Computed values

1. monoclinic Co1 F3 (space group C2/c): r2SCAN+U fit to orders θ$_{CW}$ (fit to energies of magnetic configurations) -565 K, MFA antiferromagnetic transition temperature T_N by energy-mapping analysis 523 K
2. tetragonal F6 Mn1 Rb4 (space group P4/mmm): r2SCAN+U crystallographic density D$_{x}$ 3.91 g/cm³, energy above the lowest-energy combination of other phases 12 meV per atom
3. orthorhombic Ag2 Fe1 Se4 Sn1 (space group Pmn2$_{1}$): r2SCAN+rVV10 theoretical direct band gap 0.40 eV
4. orthorhombic Ge1 S2 (space group Pmc2$_{1}$): GGA-PBE crystallographic density D$_{x}$ 2.64 g/cm³, energy above the lowest-energy combination of other phases 52 meV per atom, E$_{coh}$ 3.57 eV atom⁻¹; vs experimental value: Ge1 S2 (orthorhombic, Fdd2): density = 2.94 g/cm³ (single crystal); Ge1 S2 (phase not stated): cohesive energy = 3.63 eV per atom (heats of formation)
5. zircon-type SmVO$_{4}$: a learned potential, Reuss's bound at 300 K, on a structure that the potential relaxed and DFT didn't Reuss-averaged bulk modulus B$_{R}$ at room temperature (ML potential) 126.9 GPa; vs experimental value: bulk modulus = 129 GPa (powder, high-pressure X-ray diffraction in methanol-ethanol-water)
6. Li5CuO3 (space group Cmme): r²SCAN formation energy from the elements -1.71 eV atom⁻¹
7. rhombohedral Mg1 O6 Ti2 Zn1 (space group R$\bar{3}$): r²SCAN (remark: the crystal is unstable) energy released on reacting with solid Si 2.52 eV per Si atom
8. monoclinic Cd3 I5 Na1 Se1 (space group Cm): HSE06 theoretical direct band gap 2.94 eV, crystallographic density D$_{x}$ 4.26 g/cm³, energy above the lowest-energy combination of other phases 39 meV per atom